First-principles data

## cubic CsRb₂As [Fm3̄m, #225]
SCAN results
calculated smallest direct gap: 1.334 eV

## Hf2ZrC2 [R-3m]
PET-OMAD-S (machine-learned potential) results
energy of formation: -0.8 eV per atom

## trigonal W₃Se₄Te₂ [P3̄m1, #164]
r2SCAN+rVV10 results
density: 9.246 g/cm³
mean distance to the nearest neighbour: 2.586 Å
lattice constant a: 3.370 Å
lattice constant c: 20.50 Å
mean distance from the W site to its 6 nearest neighbours: 2.609 Å

## Hf3Ru6InGa2 [Immm]
r²SCAN results
density of states within about 0.4 eV of the Fermi level: 0.851 states/eV per atom
highest zone-centre vibration of the computed cell: 219.2 cm⁻¹
energy of mixing from HfRu2In and HfRu2Ga in the Fm-3m structure: 8.369 meV/atom

## orthorhombic VPd₅ [Cmmm, #65]
WC results
energy of formation: -0.2 eV per atom

## cubic VFeCoSi [F4̄3m, #216]
PBEsol results
lowest optical phonon at the zone centre (negative if imaginary): 234.0 cm⁻¹

## Mg3CdTe4 [P-43m], -0.5% uniaxial strain along [111]
r²SCAN results
volume: 34 Å³ per atom

## monoclinic PbCl₂ (lead chloride) [P2₁/m, #11], (100) biaxial strain, ε = +1%
SevenNet-l3i5 (machine-learned potential) results
volume: 31 Å³ per atom
experiment: unstrained PbCl2 (Pnma): volume 25.91 Å³/atom (diffraction)